Computed values

| Crystal | Symmetry | System | Functional | Volume [Å³ per atom] | measured |
|---|---|---|---|---|---|
| trigonal Ga5In3N6As2 | P3m1 | - | MACE-MPA-0 (machine-learned potential) | 16.4 | - |
| monoclinic B3AsPSb | Cm | - | LDA | 14.1 | - |
| orthorhombic La2NiCu3 | Pmm2 | - | r²SCAN+rVV10 | 19.9 | - |
| InGaN2 | Pmn21 | - | PBEsol | 13.3 | - |
| HfPt2Au | I4/mmm | +1% biaxial strain in the (001) plane | r²SCAN-L | 17.1 | - |
| trigonal Ga3As2Sb | P3m1 | - | PET-OMAD-S (machine-learned potential) | 24.6 | - |
| hexagonal InGaO3 | - | -1.5% uniaxial strain parallel to [11-20] | r²SCAN+D4 | 11.4 | unstrained InGaO3 (P63/mmc): volume 11.42 Å³/atom (diffraction) |
| VAu5 | P2/m | -0.75% biaxial strain in the (001) plane | HSEsol | 16.7 | - |